Calculated properties

Experiment gives C8H8Br4 (P21/c) at ambient pressure a volume of 13.40 Å³/atom (173 K, diffraction). Within HSE06+D3(BJ), monoclinic C8H8Br4 (P2_1/c) (at 1.5 GPa) is found to have a mean atomic volume of 12 Å³/atom. When RbF (Fm-3m) is measured, the volume is 22.43 Å³/atom (diffraction). rhombohedral rubidium fluoride (R3m) was studied in LDA, where its mean atomic volume equals 20 Å³/atom. orthorhombic Pb5S3Se2 (Immm) was studied in PET-MAD-S 1.6 (machine-learned potential), where its mean atomic volume equals 28 Å³/atom. tetragonal Al5Ni2Hf (I4/mmm) was studied in optB88-vdW, where its mean atomic volume equals 15 Å³/atom. Experimentally, unstrained Be3N2 (Ia-3) has a volume of 6.75 Å³/atom (diffraction). Within HSE06, Be3N2 (P63/mmc) (+3% biaxial strain in the (0001) plane) is found to have a mean atomic volume of 7 Å³/atom. Within PBEsol, CrPt2Cd (P4/mmm) (-2.4% uniaxial strain along [110]) is found to have a mean atomic volume of 15 Å³/atom. orthorhombic CoMn (Cmmm) was studied in PBEsol (remark: not the ground state; doubtful), where its mean atomic volume equals 10 Å³/atom. trigonal CaH2Te2 (P-3m1) was studied in r2SCAN+rVV10, where its mean atomic volume equals 27 Å³/atom. Within PBEsol, tetragonal Rh9CrV2 (P4/mmm) is found to have a mean atomic volume of 13 Å³/atom. Within BEEF-vdW, orthorhombic Bi5As4Te (Immm) is found to have a mean atomic volume of 30 Å³/atom. SrSbS4 (P-1) (+3% biaxial strain in the (001) plane) was studied in r2SCAN, where its mean atomic volume equals 27 Å³/atom. Within PBEsol, tetragonal Cu2KRbF6 (I422) (at 4 GPa) is found to have a mean atomic volume of 13 Å³/atom. trigonal IrZnBr6 (P-3) was studied in PET-OMAD-S (machine-learned potential), where its mean atomic volume equals 26 Å³/atom. Within r2SCAN, tetragonal RhTa4 (I4/m) (-3% biaxial strain in the (001) plane) is found to have a mean atomic volume of 17 Å³/atom. Within HSE06, tetragonal TaCs2OBr5 (I4mm) (at 1.5 GPa) is found to have a mean atomic volume of 32 Å³/atom. Within SOGGA, trigonal Sn6Ge5Si5 (P3m1) (+2% biaxial strain in the (0001) plane) is found to have a mean atomic volume of 27 Å³/atom. Within SevenNet-l3i5 (machine-learned potential), tetragonal calcium metavanadate (P4/mmm) is found to have a mean atomic volume of 12 Å³/atom. Within r2SCAN, tetragonal Hg2ZnMgTe4 (I-42m) is found to have a mean atomic volume of 33 Å³/atom. Within PBEsol, orthorhombic GaInPAs (Pmm2) (+1.6% biaxial strain in the (001) plane) is found to have a mean atomic volume of 24 Å³/atom. Within WC, inverse perovskite InTi3N (-1.6% uniaxial strain along [001]) is found to have a mean atomic volume of 14 Å³/atom. monoclinic Al6Nb (C2/m) was studied in PBEsol, where its mean atomic volume equals 16 Å³/atom. Sc4PtNi2Al (R-3m) (-1% biaxial strain in the (0001) plane) was studied in PBEsol, where its mean atomic volume equals 17 Å³/atom. Measurements on unstrained PdSe2 (Pbca) find a volume of 21.20 Å³/atom (diffraction). 1T-PdSe2 (P-3m1) (-2.4% uniaxial strain along [0001]) was studied in HSE06, where its mean atomic volume equals 20 Å³/atom. When unstrained SnCa3O (Pm-3m) is measured, the volume is 22.59 Å³/atom (diffraction). antiperovskite SnCa3O (Pm-3m) (-0.75% uniaxial strain along [111]) was studied in HSE06, where its mean atomic volume equals 22 Å³/atom. Experimentally, Y2O3 (Ia-3) has a volume of 15.07 Å³/atom (298 K, diffraction). Within SevenNet-0 (machine-learned potential), rhombohedral yttrium oxide (R-3c) is found to have a mean atomic volume of 15 Å³/atom. In the lab, HfGeO4 (I41/a) shows a volume of 10.34 Å³/atom (diffraction). Within SevenNet-0 (machine-learned potential), monoclinic hafnium germanate (Pc) is found to have a mean atomic volume of 11 Å³/atom. In3AlAs2Sb2 (P-4m2) was studied in r2SCAN, where its mean atomic volume equals 30 Å³/atom. tetragonal SnTiO4 (I-4m2) was studied in PBEsol, where its mean atomic volume equals 13 Å³/atom. Within SOGGA, orthorhombic NiPt2Pd3Fe2 (Amm2) is found to have a mean atomic volume of 13 Å³/atom. Experiment gives PbF2 (Pnma) a volume of 16.01 Å³/atom (diffraction). alpha-lead fluoride (Pnma) was studied in r2SCAN, where its mean atomic volume equals 16 Å³/atom. Nb2V3Mo (R-3m) was studied in HSE06, where its mean atomic volume equals 15 Å³/atom. rhombohedral W6Ti7 (R-3m) was studied in r2SCAN, where its mean atomic volume equals 17 Å³/atom.